Computed values

crystal	symmetry	case	method	volume [Å³ per atom]	measured
Cd3SeTe2	I-4m2	uniaxially strained by -2.4% along [100]	DFT-PBEsol	31.9	-
2H-WSe2	P63/mmc	-1% uniaxial strain along [1-100]	GFN1-xTB (tight binding)	18.7	unstrained WSe2 (P63/mmc): volume 20.26 Å³/atom (diffraction)
TaCoSi2	Pmmm	-	DFT-r2SCAN	13.0	-
InGaMgO4	R3m	-	DFT-PBEsol	11.7	-
ordered Sn1.5Ge1.5As4	R3	-	DFT-PBE	26.1	-
MgZnCo2F10	C2	-	DFT-r2SCAN	12.0	-
SmNiFeSn2	I-4m2	-	DFT-PBEsol	20.3	-
GeSi7	I-42m	-	GFN1-xTB (tight binding)	22.3	-
zinc-blende GaP	F-43m	-	GFN1-xTB (tight binding)	22.5	volume 20.24 Å³/atom (diffraction)
BaMnInF7	C2/c	-	PBE+U	15.3	-
ordered In0.5Ga0.5Sb	P3m1	-	DFT-r2SCAN	31.9	-
Sc5N4P	R-3m	+4.5% isotropic strain within the (11-20) plane	MACE-MPA-0 (machine-learned potential)	13.6	-
ordered PbZr0.5Ti0.5O3	P4mm	-	MACE-MPA-0 (machine-learned potential)	14.7	-
ordered Ga0.5Al0.5N	Pmn21	at 2 GPa	DFT-PBEsol	10.8	-
LaAs2	Cmce	-	PBE+D3(BJ)	24.5	LaAs2 (Cc): volume 24.90 Å³/atom (295 K, diffraction)
ordered CdS0.5Se0.5	R-3m	-	DFT-r2SCAN	21.7	-
TaTi2VSi4	Pmm2	at 16 GPa	PET-MAD-S 1.6 (machine-learned potential)	13.0	-
TeMo3O12	Pm	-	r2SCAN+rVV10	12.1	-
ScGaN2	Imma	-	DFT-PBEsol	10.4	-
GeBiSb3Se7	P3m1	-	rev-vdW-DF2	26.7	-
TiO2	Pnma	-	PET-OMAD-S (machine-learned potential)	16.5	TiO2 (P42/mnm): volume 10.41 Å³/atom (diffraction)
NbSi	Cmmm	-	MACE-MPA-0 (machine-learned potential)	15.8	-
AgAlTe2	Amm2	at 1 GPa	DFT (LDA)	25.3	AgAlTe2 (I-42d) at ambient pressure: volume 29.31 Å³/atom (diffraction)
HfAlC2	R-3m	-1% isotropic strain within the (0001) plane	DFT-PBE	11.2	-